When ordered In₀.₆₂₅Ga₀.₃₇₅Se (C2) is calculated with AM05, the E_f is -0.5 eV per atom.

We ran GGA-PBE on La₂RuBiO₆ (R3) (at p = 10 GPa) and found that its atomic volume is 14 Å^3/atom.

When GaScAl2O6 (R3) (+1% biaxial strain in the (0001) plane) is calculated with PET-MAD-S 1.6 (machine-learned potential), the atomic volume is 10 Å^3/atom.

We ran GGA-PBEsol on FeHgBa₂S₄ (P4/mmm) ((110) plane strained biaxially by +1%) and found that its (110) out-of-plane strain is -0.513 %.

When Si6Ge5Sn (Cm) is calculated with PET-OMAD-S (machine-learned potential), the E_f is 0.0 eV per atom.

We ran HSE06 on AlCuCl₂Br₂ (Cm) and found that its calculated VBM–CBM gap is 3.2 eV. Experiment gives AlCuCl2Br2 (alloy, P-42c) an optical gap of 4.39 eV (diffuse reflectance onset).

When a freestanding sheet of NbMo₂S₅Se is calculated with GGA-PBE (remark: doubtful), the electron work function is 5.7 eV.

When Nb₃CN₂ (P-6m2) is calculated with GGA-PBE, the atomic volume is 11 Å^3/atom.